Calculated properties

Crystal, Space group, Case, Method, Remark, Result, measured
15R-zinc(II) sulfide, -, under biaxial strain of -2% in the (0001) plane, GGA-PBE, -, relative change in the (0001) interplanar spacing 1.206 %, -
PtNiSi2, Pmc21, -, CHGNet 0.3.0 (machine-learned potential), -, V/N 13.7 Å³ per atom, -
orthorhombic TiSi2O6, No. 21, -, GGA-PBE, -, density 2.308 g cm⁻³; average nearest-neighbor distance ⟨dNN⟩ 1.650 Å; cell parameter a 5.179 Å; length of lattice vector b 9.491 Å; cell parameter along the c axis 5.856 Å; average of the 4 shortest interatomic distances from the Ti site 1.814 Å, -
tetragonal Al10RhTi5, No. 99, -, TPSS, doubtful: it includes the strain energy of another functional's geometry, formation enthalpy -0.49 eV/atom, -
monoclinic Al2Zr4SbP, No. 6, under biaxial strain of +3% in the (001) plane, r²SCAN, -, density of states N(E) averaged over approximately EF ± 0.2 eV 0.287 states/eV per atom, -
monoclinic Al4Cu3LiO8, No. 5, -, GGA-PBEsol, doubtful, directional harmonic mean hole mass ⟨1/mh*⟩⁻¹ 6.546 mₑ, -
tetragonal BiPd2SrP, No. 107, -, GGA-PBEsol, -, V/N 21.3 Å³ per atom, -
rutile TiO2, P42/mnm, -0.75% biaxial strain in the (001) plane, r²SCAN, -, V/N 10.3 Å³ per atom, unstrained TiO2 (P42/mnm): volume 10.40 Å³/atom (diffraction)
cubic In4AsN3, No. 215, -, r²SCAN0, "doubtful: the k-mesh, or the interpolation on it, may be too coarse", calculated electronic band gap 0.64 eV, -
CuInSe2, I-42d, on the lattice of CuGaSe2, RPBE, -, calculated electronic band gap 0.00 eV, unstrained CuInSe2 (I-42d): band gap 1.01 eV
tetragonal PbSi4C5, No. 82, -, GGA-PBE, -, V/N 11.8 Å³ per atom, -
tetragonal SnZnO2, No. 129, -, GGA-PBEsol, -, V/N 16.5 Å³ per atom, -